Computed values

tetragonal Gd4Te7 [P-42m]
functional: r²SCAN
remark: the magnetic order is undecided
largest site-resolved magnetic moment: 7.06 μB
magnetization: 0.00 T
magnitude of the spin polarisation of the Fermi-level density of states: 0.00 %
energy change from FM to the most stable non-FM ordering: -2 meV per magnetic atom

tetragonal RbNaS [P4/nmm]
functional: r²SCAN
atomic volume: 28 Å3/atom
observed: volume = 27.78 Å³/atom (diffraction)

orthorhombic C4N4Te [P212121], (102)-oriented surface
functional: r²SCAN+rVV10
surface energy γ: 0.2 J/m2

TaV5C3 [C2/m]
functional: r²SCAN
net spin moment: 0.0 μB/atom

cubic PdInSb [F-43m]
functional: r²SCAN+rVV10
atomic volume: 22 Å3/atom

LiNbO3-type FeGaO3 [R3c]
functional: HSE
largest site-resolved magnetic moment: 3.97 μB
magnetization: 0.00 T
energy change from FM to the most stable non-FM ordering: -142 meV per magnetic atom
observed: FeGaO3 (Pc2_1n, Pna21): ordered moment = 3.9 μB (for Fe, Fe1 site); FeGaO3 (orthorhombic Pc2_1n, Pna21): saturation moment per atom = 0.09 μB (ceramic, 5 K, vibrating sample magnetometry)

Sr3AlO4F [I4/mcm]
functional: HSE
calculated smallest direct gap: 6.30 eV

orthorhombic Sc3As2 [Pnma]
functional: r²SCAN
E_f: -1.3 eV atom⁻¹

trigonal Ca2VO3 [P-3m1]
functional: HSE
net spin moment: 0.0 μB/atom

hexagonal Hf5CuSn3 [P63/mcm]
functional: r²SCAN
E_f: -0.4 eV atom⁻¹

cubic TaZn3 [Pm-3m], (211)-oriented surface
functional: r²SCAN
surface energy γ: 2.3 J/m2

cubic Zr2MoIn [Fm-3m]
functional: r²SCAN
atomic volume: 20 Å3/atom

CeFe4Sb12 [Im-3]
functional: r²SCAN
atomic volume: 22 Å3/atom

cubic Mg2FeH6 [Fm-3m]
functional: the RPA on a reaction (on r²SCAN's orbitals)
average H2 desorption energy for complete release (RPA): 0.85 eV per molecule

monoclinic Mo2SbS2 [P21/m]
functional: r²SCAN
calculated band gap E_g: 0.0 eV

orthorhombic Ti3MoGa2 [Cmmm]
functional: r²SCAN
atomic volume: 16 Å3/atom

Co3GaGe2 [P6/mmm]
functional: PBEsol+DMFT at 600 K with a fixed double counting, paramagnetic
charge gap of the paramagnetic DMFT solution: 0.0 eV
ratio of the DMFT effective mass to the band mass: 1.57
electronic specific heat coefficient γ per formula unit from dynamical mean-field theory: 18.1 mJ/(mol K²)
largest DMFT instantaneous on-site magnetic moment (z component): 1.40 μB
maximum single-axis long-lived local moment of the paramagnetic phase from DMFT: 0.29 μB

NaMgH3 [Pm-3m]
functional: r²SCAN
bulk modulus: 40 GPa

monoclinic CuO [C2/c]
functional: spin-polarised G₀W₀@HSE06
onset of empty d states above E_C in HSE06-based G0W0: 0.00 eV

monoclinic AcBi3S6 [P21/m]
functional: r²SCAN+rVV10
modulus of rigidity: 21 GPa
elastic modulus: 56 GPa

orthorhombic Ba2HOI [Cmme]
functional: r²SCAN+rVV10
E_f: -2.1 eV atom⁻¹

SrCoF5 [P21/c]
functional: r²SCAN+U
modulus of rigidity: 29 GPa
elastic modulus: 76 GPa

monoclinic BeGeAsP [Cc]
functional: AMSET (on r²SCAN's bands)
μ_e in the photovoltaic cell: 650.3 cm²/Vs
μ_h in the photovoltaic cell: 626.3 cm²/Vs

cubic Sr2Ru2O7 [Fd-3m]
functional: r²SCAN
mass per unit volume: 5.71 g/cm³
ΔE vs. competing phases: 81 meV per atom
cohesive energy (E_coh): 5.17 eV atom⁻¹
N(E_F): 0.22 per eV per atom

tetragonal AgMg2AlSe4 [I-42m]
functional: HSE
calculated smallest direct gap: 2.91 eV
calculated band gap including spin-orbit coupling: 2.84 eV

α-Si3N4 [P31c]
functional: diffusion Monte Carlo on cohesion (with LDA's fixed nodes)
DMC atomization energy per atom: 6.098 eV atom⁻¹
observed: cohesive energy = 5.9124 eV per atom (α)

tetragonal Be2GeSiP4 [I-4]
functional: r²SCAN
modulus of rigidity: 73 GPa
elastic modulus: 175 GPa

rhombohedral AgTaF6 [R-3]
functional: r²SCAN+rVV10
atomic volume: 15 Å3/atom
observed: AgTaF6 (P42/mcm): volume = 14.98 Å³/atom (diffraction)

Rb2MnF6 [P63mc]
functional: r²SCAN+U
remark: the magnetic order is undecided
largest site-resolved magnetic moment: 2.50 μB
magnetization: 0.24 T
energy change from FM to the most stable non-FM ordering: 0.0 meV per magnetic atom

cubic Fe15Pt [Pm-3m]
functional: r²SCAN
calculated band gap E_g: 0.0 eV

orthorhombic Cu2NiO3 [Pmmn]
functional: r²SCAN+U
bulk modulus: 127 GPa

tetragonal YTh2Si2 [P4/mbm], (301)-oriented surface
functional: r²SCAN
E_vac − E_F: 3.2 eV